Computed values

| formula | symmetry | method | remark | result | experiment |
|---|---|---|---|---|---|
| InVO4 | Cmcm | AM05 | - | average volume per atom 13.7 Å³ per atom | volume 13.53 Å³/atom (diffraction) |
| Cd$_2$InPN$_4$ | Pmn2$_1$ | HSE | - | conduction-band effective mass 0.23 m₀ | - |
| BaSr7Sn16 | Pm | PET-OMat-S (machine-learned potential) | - | ΔH$_f$ -0.50 eV per atom | - |
| ordered Mg$_{0.5}$Cd$_{0.5}$Se | I$\bar{4}$2d | HSE | - | theoretical density 4.428 g/cm3; avg. NN distance r$_{NN}$ 2.598 angstrom; lattice constant a 6.041 angstrom; c lattice constant 12.11 angstrom; average distance d$_{avg}$ from Cd to the 4 nearest atoms 2.660 angstrom | - |
| CsRbAs$_2$H$_2$ | Cm | r2SCAN+D4 | - | ΔH$_{mix}$ relative to CsAsH (C2/m) and RbAsH (C2/m) 5.767 meV per atom | - |
| ScInAl$_2$O$_6$ | P$\bar{3}$m1 | SevenNet-l3i5 (machine-learned potential) | - | bulk modulus B$_0$ 186 GPa | - |
| Ca3MgTe4 | P-43m | GGA-PBEsol | doubtful | hole effective mass (harmonic mean over directions) 5.470 m₀ | - |
| chalcopyrite ZnSnAs2 | I-42d | HSE | - | ΔH$_f$ -0.27 eV per atom | formation enthalpy -58.6 kJ/mol |